r²SCAN+U+rVV10 gives the (001) surface of Cu15O14(O2) [P-1] a work function φ of 6.61 eV. r2SCAN meta-GGA predicts that InSbSe (112̄0) [#156] has a surface energy per unit area of 0.60 J m⁻². HSE06 hybrid DFT gives Cd2P3Cl [C2/c] a calculated direct band gap of 2.36 eV. r²SCAN+rVV10 predicts that Cs₇SbTe₂ [#36] has a net magnetization of 0.00 μB/atom. In the lab, Fe (Im-3m) shows a volume of 11.78 Å³/atom (298 K, diffraction). r2SCAN meta-GGA predicts that hcp iron has an atomic volume of 12.2 Å3/atom. r²SCAN+rVV10 gives ZnIn2Se4 [I-4] a formation energy from the elements of -0.74 eV atom⁻¹. As measured, SnO2 (tetragonal, P42/mnm) has a density of 6.9 g/cm³ and a cohesive energy of 4.7372 eV per atom (0 K). r2SCAN meta-GGA predicts that stannic oxide (SnO₂) [#150] has a density of 7.01 g/cm³, a signed distance to the hull of all other phases (positive above) of 55 meV/atom and an atomisation energy per atom of 4.75 eV atom⁻¹. r2SCAN meta-GGA gives Sr₅EuYAl(BO₃)₆ [#1] a density of 4.54 g/cm³, a signed distance to the hull of all other phases (positive above) of 1 meV/atom and an atomisation energy per atom of 6.49 eV atom⁻¹. r²SCAN+rVV10 predicts that Ba₃GeO [#57] has a net magnetization of 0.00 μB/atom. r2SCAN meta-GGA gives Lu2HfS5 [Cmcm] a net magnetization of 0.00 μB/atom. r2SCAN meta-GGA gives a neutral oxygen-site vacancy (V(O)) in Li₂Al₂W₃TeO₁₆ [#35] (in the oxygen-rich limit) a formation enthalpy of 1.55 eV. r2SCAN meta-GGA gives a hydrogen interstitial (Hᵢ) in ZnWN₂ [#194] an effective volume of one added hydrogen atom of 32.2 Å3 and a net spin moment change of the simulation cell after inserting one hydrogen atom of 0.00 μ_B. r2SCAN meta-GGA gives the (112) surface of VWMn2Fe2AlSi [P-4m2] (no spin) a surface energy per unit area of 3.19 J m⁻². r²SCAN+rVV10 gives MoSb₂O₆(SO₄)₂ [#148] a calculated band gap of 2.54 eV. r2SCAN meta-GGA gives Zr₄MoC₅ [#166] a shear modulus G of 178 GPa and an E-modulus of 433 GPa. HSE06 hybrid DFT gives TlInTeO6 [Cmmm] a calculated direct band gap of 1.37 eV and a calculated E_g^SOC of 1.32 eV. r2SCAN meta-GGA gives Sr₅Ge₃ (0 0 1) [#140] a work function φ of 3.55 eV. r²SCAN+rVV10 gives Sr₄PtBO₃N [#129] a formation energy from the elements of -2.24 eV atom⁻¹. r2SCAN meta-GGA predicts that Ti₁₈Al₅Sn₇N₉ [#8] has an atomic volume of 14.4 Å3/atom. r²SCAN+rVV10 predicts that Ga₂Al₂Sb₃As [#115] has a density of 4.85 g/cm³ and an atomisation energy per atom of 3.41 eV atom⁻¹. r²SCAN+rVV10 predicts that CsGdIn₇Ga₃Te₁₂ [#23] has an atomic volume of 32.6 Å3/atom. r²SCAN+rVV10 gives Ag6BiO8(CO3) [Cc] (metal: Li, role: cathode, start: crystal) an average discharge voltage to a 1.5 V cutoff vs. Li metal of 2.79 V, a specific capacity for lithium down to 1.5 V of 462 mAh/g and a volume change on Li uptake down to 1.5 V of 56 %. r²SCAN+rVV10 predicts that B₃AsP₂ (0 1 0) [#9] has a surface energy per unit area of 2.03 J m⁻². r2SCAN meta-GGA predicts that Hf₄TlC₂Bi₃ [#166] has an atomic volume of 22.1 Å3/atom. r2SCAN meta-GGA predicts that Ba3PtZrS6 [Cc] has a calculated direct band gap of 1.68 eV. r2SCAN meta-GGA gives MgB [#194] a formation energy from the elements of 0.17 eV atom⁻¹. the study of a defect (r²SCAN, against HSE06's band edges) predicts that a hydrogen interstitial (Hᵢ) in calcium pyrotantalate (Ca₂Ta₂O₇) [#4] has an energy of formation of the defect with the Fermi energy at the gap centre, in the growth limit that favours it of 0.02 eV. HSE06+D3 predicts that Cd₉(OH)₂I₂Cl₄F₁₀ [#164] has a calculated direct band gap of 2.10 eV and a density of 5.51 g/cm³. r²SCAN+rVV10 gives Cd₂BeTe₃ [#9] a density of 5.71 g/cm³, a signed distance to the hull of all other phases (positive above) of 20 meV/atom and an atomisation energy per atom of 2.82 eV atom⁻¹. r²SCAN+rVV10 gives interstitial Ag in HgScInSnS6 [I41md] an effective volume of one added silver atom of 10.0 Å3 and a net spin moment change of the simulation cell after inserting one silver atom of 0.00 μ_B. r²SCAN+rVV10 gives GeNb2Mo2S8 [Imm2] a calculated band gap of 0.00 eV. HSE06 hybrid DFT gives Be₄B₆O₁₃ [#160] a calculated band gap of 8.62 eV.